Calculated properties

Hf2Ir2CoNiAl2 (P-4m2) (+1% uniaxial strain along [100]) was studied in r²SCAN, where its lattice constant c equals 6.160 Å, its density equals 12.77 g/cm³, its mean distance to the nearest neighbour equals 2.668 Å, its shortest distance from Ni to its first shell of neighbours equals 2.673 Å, its longest distance from Ni to its first shell of neighbours equals 2.705 Å and its mean transverse strain equals -0.320 %.

Within HSE06+D3, cinnabar (mercuric sulfide) (No. 154) (biaxially strained by +0.75% in the (11-20) plane) is found to have a lattice constant c of 9.691 Å, a density of 7.512 g/cm³, a mean distance to the nearest neighbour of 2.365 Å, a shortest distance from Hg to its first shell of neighbours of 2.364 Å, a longest distance from Hg to its first shell of neighbours of 2.365 Å and a strain normal to the (11-20) plane of -0.330 %. Experiment gives unstrained HgS (cinnabar, P3121) a = 4.149, c = 9.495 Å (298 K, X-ray diffraction) and a density of 8.19 g/cm³.

In$_3$Se$_4$ (No. 166) (uniaxial [1-100] strain of -3.6%) was studied in r²SCAN+D3(BJ), where its lattice constant c equals 38.67 Å, its density equals 6.306 g/cm³, its mean distance to the nearest neighbour equals 2.694 Å, its shortest distance from In to its first shell of neighbours equals 2.623 Å, its longest distance from In to its first shell of neighbours equals 2.830 Å and its mean transverse strain equals 1.127 %. Experiment gives unstrained In3Se4 (layered rhombohedral, R-3m) a = 3.964, c = 39.59 Å.

Pd$_4$Ag (No. 166) (uniaxial [11-20] strain of -2%) was studied in r²SCAN, where its lattice constant c equals 34.58 Å, its density equals 11.59 g/cm³, its mean distance to the nearest neighbour equals 2.726 Å, its shortest distance from Pd to its first shell of neighbours equals 2.726 Å, its longest distance from Pd to its first shell of neighbours equals 2.844 Å and its mean transverse strain equals 0.723 %.

Within r²SCAN, AgCuHgGeTe$_4$ (No. 82) (uniaxial [110] strain of +0.8%) is found to have a lattice constant c of 12.09 Å, a density of 6.510 g/cm³, a mean distance to the nearest neighbour of 2.636 Å, a shortest distance from Cu to its first shell of neighbours of 2.561 Å, a longest distance from Cu to its first shell of neighbours of 2.562 Å and a mean transverse strain of -0.283 %.

Mg2SeS (P-4m2) (-3% uniaxial strain along [100]) was studied in HSE, where its lattice constant c equals 5.914 Å, its density equals 2.749 g/cm³, its mean distance to the nearest neighbour equals 2.479 Å, its shortest distance from Se to its first shell of neighbours equals 2.542 Å, its longest distance from Se to its first shell of neighbours equals 2.551 Å and its mean transverse strain equals 0.970 %.

Ce$_2$PdIn$_8$ (No. 123) (uniaxial [100] strain of +3%) was studied in GGA-PBEsol, where its lattice constant c equals 11.92 Å, its density equals 8.194 g/cm³, its mean distance to the nearest neighbour equals 3.014 Å, its shortest distance from In to its first shell of neighbours equals 2.756 Å, its longest distance from In to its first shell of neighbours equals 3.332 Å and its mean transverse strain equals -0.677 %. In the lab, unstrained Ce2PdIn8 (tetragonal Ho2CoGa8-type, P4/mmm) shows a = 4.695, c = 12.2 Å (X-ray powder diffraction).

NaRhCl$_6$ (No. 148) was studied in r²SCAN (remark: doubtful), where its lattice constant c equals 16.37 Å.

VRu$_5$ZrN$_7$ (No. 160) was studied in r²SCAN (remark: doubtful), where its lattice constant c equals 50.27 Å.

TaAgCu (No. 129) (uniaxial [100] strain of -1.5%) was studied in r²SCAN, where its lattice constant c equals 12.26 Å, its density equals 12.46 g/cm³, its mean distance to the nearest neighbour equals 2.738 Å, its shortest distance from Ta to its first shell of neighbours equals 2.743 Å, its longest distance from Ta to its first shell of neighbours equals 3.016 Å and its mean transverse strain equals 0.496 %.

Within r²SCAN+rVV10, alpha-lead monoxide (No. 129) (uniaxial [100] strain of -1%) is found to have a lattice constant c of 5.012 Å, a density of 9.345 g/cm³, a mean distance to the nearest neighbour of 2.309 Å, a shortest distance from Pb to its first shell of neighbours of 2.309 Å, a longest distance from Pb to its first shell of neighbours of 2.321 Å and a mean transverse strain of 0.510 %. When unstrained PbO (P4/nmm) is measured, c = 5.023 Å (300 K, diffraction). When unstrained PbO (litharge, tetragonal, P4/nmm) is measured, the density is 9.334 g/cm³ (X-ray).

ErTi$_2$Ga$_4$ (No. 139) (biaxially strained by +1.5% in the (001) plane) was studied in GGA-PBEsol (remark: doubtful: the cell may not be fully relaxed), where its lattice constant c equals 5.277 Å, its shortest distance from Er to its first shell of neighbours equals 2.897 Å, its longest distance from Er to its first shell of neighbours equals 2.897 Å and its strain normal to the (001) plane equals -1.663 %. In experiments on unstrained ErTi2Ga4 (I4/mmm), a = 6.706, c = 5.47 Å (diffraction).

Within r²SCAN, Sr$_2$NiAu (No. 194) (remark: doubtful: two programs disagree under PBEsol) is found to have a lattice constant c of 15.63 Å.

Within HSE, Na$_2$LiAg$_3$C$_6$ (No. 155) (remark: doubtful: two programs disagree under PBEsol) is found to have a lattice constant c of 15.93 Å and a mean distance from the Ag site to its 2 nearest neighbours of 2.044 Å.

Ni$_6$CuAgIn$_4$ (No. 139) was studied in r²SCAN (remark: doubtful: two programs disagree under PBEsol), where its lattice constant c equals 17.30 Å.

Within HSE, Cs$_2$PdHgBr$_6$ (No. 139) (uniaxial [100] strain of -1%) is found to have a lattice constant c of 11.45 Å, a density of 4.784 g/cm³, a mean distance to the nearest neighbour of 2.760 Å, a shortest distance from Br to its first shell of neighbours of 2.451 Å, a longest distance from Br to its first shell of neighbours of 2.458 Å and a mean transverse strain of 0.288 %.

CaAuLi$_3$ (No. 107) was studied in r²SCAN (remark: doubtful: two programs disagree under PBEsol), where its lattice constant c equals 13.18 Å and its mean distance from the Li site to its first shell of neighbours equals 2.914 Å.

Within r²SCAN, Sr$_3$Ag$_2$Zn$_2$P$_4$ (No. 164) (biaxially strained by +1.2% in the (10-10) plane) is found to have a lattice constant c of 15.57 Å, a density of 4.883 g/cm³, a mean distance to the nearest neighbour of 2.663 Å, a shortest distance from Ag to its first shell of neighbours of 2.477 Å, a longest distance from Ag to its first shell of neighbours of 2.486 Å and a strain normal to the (10-10) plane of -0.701 %.

HfV$_2$C$_2$ (No. 166) (uniaxial [11-20] strain of -3%) was studied in r²SCAN, where its lattice constant c equals 21.70 Å, its density equals 8.887 g/cm³, its mean distance to the nearest neighbour equals 2.065 Å, its shortest distance from V to its first shell of neighbours equals 2.014 Å, its longest distance from V to its first shell of neighbours equals 2.048 Å and its mean transverse strain equals 0.620 %.

Within r²SCAN+D3(BJ), rhombohedral arsenic (at 0.5 GPa) (remark: doubtful) is found to have a lattice constant c of 10.48 Å. Measurements on As (trigonal, R-3m) at ambient pressure find a = 3.76, c = 10.548 Å.

tetragonal calcium titanium oxide (uniaxial [100] strain of +1.6%) was studied in HSE, where its lattice constant c equals 7.725 Å, its density equals 4.016 g/cm³, its mean distance to the nearest neighbour equals 2.040 Å, its shortest distance from Ca to its first shell of neighbours equals 2.442 Å, its longest distance from Ca to its first shell of neighbours equals 2.724 Å and its mean transverse strain equals -0.362 %. In the lab, unstrained CaTiO3 (I4/mcm) shows a = 5.498, c = 7.783 Å (298 K, diffraction). In the lab, unstrained CaTiO3 (perovskite, Pnma) shows a density of 4.01 g/cm³ (specific gravity).

Within GGA-PBEsol, MnPd (No. 123) (remark: not the ground state; doubtful) is found to have a lattice constant c of 3.400 Å. Experiment gives it a = 2.877, c = 3.585 Å (diffraction).

Within r²SCAN, CoCuAl (No. 107) (uniaxial [100] strain of +0.75%) is found to have a lattice constant c of 8.568 Å, a density of 7.142 g/cm³, a mean distance to the nearest neighbour of 2.434 Å, a shortest distance from Cu to its first shell of neighbours of 2.486 Å and a longest distance from Cu to its first shell of neighbours of 2.860 Å.

scheelite-type calcium tungsten oxide (biaxially strained by +1% in the (100) plane) was studied in r²SCAN, where its lattice constant c equals 11.47 Å, its density equals 6.021 g/cm³, its mean distance to the nearest neighbour equals 1.909 Å, its shortest distance from O to its first shell of neighbours equals 1.797 Å, its longest distance from O to its first shell of neighbours equals 1.802 Å and its strain normal to the (100) plane equals -0.865 %. Experimentally, unstrained CaWO4 (I41/a) has a density of 6060 kg/m³. Experimentally, unstrained CaWO4 (scheelite, I41/a) has a = 5.25, c = 11.39 Å.